First-principles data

BaNiS2 (space group P4/nmm) by vdW-DF2 (remark: doubtful) → D(E) averaged from about 0.2 eV below to about 0.2 eV above EF 0.627 states/eV per atom
cubic perovskite VPbO₃, at 12 GPa by PBE+U (remark: doubtful) → net magnetic moment μ 0.20 μ_B/atom
beta-Mo₂N by DFT-PBEsol → cell volume per atom 11.8 Å³ per atom; vs experimental value: volume = 11.76 Å³/atom (diffraction)
MgZnTe2 (space group P3m1) by TPSS → cell volume per atom 31.7 Å³ per atom
trigonal Se (space group P3221), -0.8% biaxial strain in the (10-10) plane by PBE+D3(BJ) (remark: without LO-TO splitting) → highest optical phonon frequency at Γ 205 cm⁻¹; vs experimental value: unstrained Se (trigonal, P3121): highest zone-centre phonon = 237 cm⁻¹ (A1 mode, Raman scattering)
orthorhombic InLaO₃ (space group Pnma), +1% biaxial strain in the (001) plane by PET-MAD-S 1.6 (machine-learned potential) → E(ε) − E(0) 1.878 meV atom⁻¹, average of the two in-plane principal stresses (tension taken as positive) 2.122 GPa
Pd₃Gd (space group Pm-3m), +0.8% biaxial strain in the (110) plane by DFT-PBEsol → density 11.59 g/cm^3, mean distance to the closest neighbouring atom 2.861 Å, shortest Pd–neighbor distance in the first coordination shell 2.861 Å, first-shell Pd bond distance (max.) 2.904 Å, relative change in the (110) interplanar spacing -0.685 %
RhCoAl2 (space group P4/mmm), -1.5% uniaxial strain along [100] by RPBE → frequency of the lowest Γ-point optical mode (negative values denote imaginary frequencies) 164.9 cm⁻¹